* Zr2S3Te (space group P3m1, No. 156), neutral V_{Zr} defect (3-fold site), 24-atom host supercell, chemical potentials taken from the elemental phases: PBE+D3(BJ) formation enthalpy 4.14 eV
* SnSi4C5 (space group I-4m2, No. 119), neutral V_{Sn} defect, 50-atom host supercell, chemical potentials taken from the elemental phases: DFT (PBE) formation enthalpy 3.26 eV
* Li2SiO3 (space group Cmc2_1, No. 36): HSE06@PBE calculated smallest direct gap 7.516 eV
* GaP, film with its surfaces parallel to the (110) planes, roughly 10 angstroms thick: DFT (PBE) ionization energy 5.31 eV
* MoN (space group P6_3/mmc, No. 194), (10-10) slab, 12.4 Å thick layer: DFT (PBE) density of states within about 0.2 eV of the Fermi energy 0.537 states/eV per atom
* La3YO6 (space group P3m1, No. 156), Cl_{O} defect (site 3 of 6), substitution level 1/18: DFT-LDA (remark: doubtful) energy of substitution 3.48 eV
* WVO4 (space group Pmn2_1, No. 31): DFT (PBEsol) net magnetization 0.25 μB per atom
* MgO (space group Fm-3m, No. 225): SevenNet-l3i5+D3(BJ) (machine-learned potential) average volume per atom 9.3 Å3/atom [measured: volume 9.33 Å³/atom (298 K, diffraction)]